DFT (PBE) gives BaSr2Hf3O9 (P-3m1) a volume per atom of 14.5 Å^3/atom.
DFT (PBEsol) gives Li4In2GaSb (R-3m) a volume per atom of 18.4 Å^3/atom.
DFT (PBE) gives Nb5MoC3B3 (P3m1) (external pressure of 2.5 GPa) a volume per atom of 11.4 Å^3/atom.
MACE-MPA-0+D3(BJ) (machine-learned potential) gives ordered AlSb0.25As0.75 (P-43m) a volume per atom of 24.0 Å^3/atom.
r2SCAN+rVV10 gives SnBiSbS4 (R3m) a volume per atom of 24.8 Å^3/atom.
PBEsol+D3 gives SnMgO2 (P4mm) (external pressure of 8 GPa) (remark: doubtful: it relaxed to a cell whose proportions differ from the given one's by over 8%) a volume per atom of 13.9 Å^3/atom.
AM05 predicts that cubic STO (Pm-3m) (-1.5% uniaxial strain parallel to [001]) has a volume per atom of 11.8 Å^3/atom. In the lab, unstrained SrTiO3 (Pm-3m) shows a volume of 11.85 Å³/atom (diffraction).
MACE-MPA-0 (machine-learned potential) predicts that MoCoAl10 (R-3) (-1% uniaxial strain parallel to [1-100]) has a volume per atom of 14.7 Å^3/atom.
SevenNet-0 (machine-learned potential) predicts that MnFePtCo5 (Pmmm) has a volume per atom of 11.6 Å^3/atom.
DFT (PBE) predicts that Cr3Ni9Al4 (P4/mmm) has a volume per atom of 11.9 Å^3/atom.
DFT (r2SCAN) predicts that SnGeSi (Imm2) (+1.6% biaxial strain in the (100) plane) has a volume per atom of 26.0 Å^3/atom.
MACE-MPA-0 (machine-learned potential) predicts that AuCuSn2 (P-6m2) (-0.8% biaxial strain in the (0001) plane) has a volume per atom of 21.4 Å^3/atom.
CHGNet 0.3.0 (machine-learned potential) predicts that In4AsN3 (P-43m) (+0.75% uniaxial strain along [001]) has a volume per atom of 19.0 Å^3/atom.
PET-OMat-S (machine-learned potential) gives ordered Mg0.75Cd0.25O (Pm-3m) a volume per atom of 11.0 Å^3/atom.
DFT (r2SCAN) predicts that W4MoN5 (Cm) (at 8 GPa) has a volume per atom of 10.0 Å^3/atom.
DFT (PBEsol) predicts that Cd3SSeTe (P3m1) ((0001) in-plane biaxial strain of +3%) has a volume per atom of 29.9 Å^3/atom.
SevenNet-l3i5 (machine-learned potential) predicts that ordered Ge0.25Si0.75O2 (Immm) has a volume per atom of 8.4 Å^3/atom.
DFT (PBEsol) predicts that beta′-AgZn (Pm-3m) (-0.75% biaxial strain in the (001) plane) has a volume per atom of 15.1 Å^3/atom. Experiment gives unstrained AgZn (Pm-3m) a volume of 15.72 Å³/atom (diffraction).
DFT (PBEsol) gives GeOSe (P213) a volume per atom of 14.6 Å^3/atom.
DFT (PBEsol) gives NiNbO4 (P2/c) a volume per atom of 10.1 Å^3/atom.
MS2 gives In2AlGaN4 (Cm) (remark: doubtful: the cell isn't fully relaxed) a volume per atom of 13.0 Å^3/atom.
MACE-MPA-0 (machine-learned potential) predicts that MnFe3Pt2Pd2 (Pmmm) (-1.2% uniaxial strain parallel to [100]) has a volume per atom of 14.1 Å^3/atom.
PET-OMAD-S (machine-learned potential) gives AgAl3 (P4/mmm) (-3% biaxial strain in the (001) plane) a volume per atom of 15.5 Å^3/atom.
PET-OMat-S (machine-learned potential) predicts that ZrNbN2 (P4/mmm) (-2% uniaxial strain along [110]) has a volume per atom of 11.4 Å^3/atom.
DFT (PBEsol) predicts that lanthanum tantalate (LaTaO4) (P-4m2) (external pressure of 4 GPa) has a volume per atom of 12.0 Å^3/atom. In experiments on LaTaO4 (Cmc21) at ambient pressure, the volume is 13.70 Å³/atom (diffraction).
r2SCAN+rVV10 gives WMoS4 (P-6m2) (+1.5% biaxial strain in the (0001) plane) a volume per atom of 18.5 Å^3/atom.
RPBE predicts that LaRhSi3 (I4mm) has a volume per atom of 18.5 Å^3/atom.
DFT (LDA) predicts that TiSnS4 (I-4) (+3% uniaxial strain along [001]) has a volume per atom of 23.6 Å^3/atom.
MACE-MPA-0 (machine-learned potential) gives GeZr2SnO8 (Amm2) a volume per atom of 11.5 Å^3/atom.
LAK predicts that hcp Ir (P63/mmc) (+1% biaxial strain in the (0001) plane) has a volume per atom of 14.9 Å^3/atom. As measured, unstrained Ir (Fm-3m) has a volume of 14.15 Å³/atom (diffraction).
PBE+D3(BJ) predicts that Zr2SSe2Te (P3m1) (+1% uniaxial strain along [1-100]) has a volume per atom of 24.8 Å^3/atom.
PET-OMat-S (machine-learned potential) predicts that Ga2Cu (P4/mmm) has a volume per atom of 17.0 Å^3/atom. Experimentally, it has a volume of 15.59 Å³/atom (diffraction).